According to PET-OMat-S (machine-learned potential), Zn2GaNO2 (Cmc2_1) has a volume of 12.2 Å³ per atom.
According to PBEsol, Ag2HgSnSe3S (Cm) has a volume of 26.4 Å³ per atom.
According to PBEsol, CaAgZnSi2 (I-4m2) (+3% biaxial strain in the (001) plane) has a volume of 18.7 Å³ per atom.
According to HSE06+D3(BJ), CoS (P4/nmm) (remark: doubtful: it relaxed to a cell whose proportions differ from the given one's by over 8%) has a volume of 14.8 Å³ per atom. As measured, CoS (P63/mmc) has a volume of 12.66 Å³/atom (diffraction).
At the LDA level, TaVCN (P-3m1) shows a volume of 9.8 Å³ per atom.
At the PBEsol level, epsilon-Ag3Sn (-1.5% uniaxial strain along [010]) shows a volume of 18.1 Å³ per atom. In experiments on unstrained Ag3Sn (Pmmn), the volume is 18.49 Å³/atom (diffraction).
According to PBEsol, ordered Cd0.5Hg0.5Te (P-4m2) (3 + 3 superlattice) has a volume of 34.4 Å³ per atom.
At the SOGGA level, CoNbO3 (R-3) shows a volume of 10.4 Å³ per atom.